Computed values

Compound; Space group; System; Method; Remark; Result; measured
LaRe2Ni9; #166; no spin; r2SCAN meta-GGA; -; "shear modulus 95 GPa; Young's modulus 245 GPa"; -
Rb2Se3; #36; -; r2SCAN+rVV10; -; volume 33 Å³/atom; volume = 34.02 Å³/atom (diffraction)
LiSi2BN4; #26; -; r2SCAN meta-GGA; -; volume 8 Å³/atom; -
MnO (manganous oxide); #61; -; HSE06 hybrid DFT; -; "calculated least direct gap 2.03 eV; density 4.26 g/cm³; energy above competing phases 28 meV/atom"; MnO (Fm-3m): density = 5.43 g/cm³ (293 K)
Si2P2Se; #36; -; r2SCAN meta-GGA; -; energy of formation -0.2 eV/atom; -
FeVMoO7; #2; -; r2SCAN meta-GGA; -; "density 3.66 g/cm³; cohesive energy 5.61 eV/atom"; -
MoSBr; #216; -; evGW0; -; calculated band gap 1.9 eV; -
Ta9W4Os3Se2; P4mm; -; r2SCAN+rVV10; -; volume 17 Å³/atom; -
LiVN2; P4/nmm; -; HSE06 hybrid DFT; -; calculated band gap 0.8 eV; -
CsCaThF7; #38; -; HSE06 hybrid DFT; -; energy of formation -3.9 eV/atom; -
DyPt4In; #216; -; DFT (PBE); 4f moments left out; net moment 0.0 μB/atom; -
CsSrTaO4; #63; -; HSE06 hybrid DFT; -; volume 16 Å³/atom; -
AgMnF3; I4/mcm; -; r2SCAN+U; -; "largest atomic moment 4.21 μB; magnetisation 0.00 T; lead of parallel spins over the best other order -28 meV per magnetic atom"; -
LuU2N3; I4/mmm; -; PET-OMat, harmonic, on a structure that the potential relaxed and DFT didn't; -; "lowest optical phonon at Γ (negative if imaginary) by a learned potential 32 cm⁻¹; highest phonon at Γ without the LO shift by a learned potential 504 cm⁻¹; lowest phonon among the waves that double the cell (negative if imaginary) by a learned potential 15 cm⁻¹; most imaginary phonon (negative, or 0 if there is none) by a learned potential 0 cm⁻¹; top of the phonon spectrum by a learned potential 517 cm⁻¹; mean phonon frequency by a learned potential 261 cm⁻¹"; -
Ni4TeSe3S4; #146; -; r2SCAN meta-GGA; -; "largest atomic moment 1.27 μB; magnetisation 0.00 T; lead of parallel spins over the best other order -105 meV per magnetic atom"; -
LiFePt2; #139; -; r2SCAN meta-GGA; -; volume 13 Å³/atom; -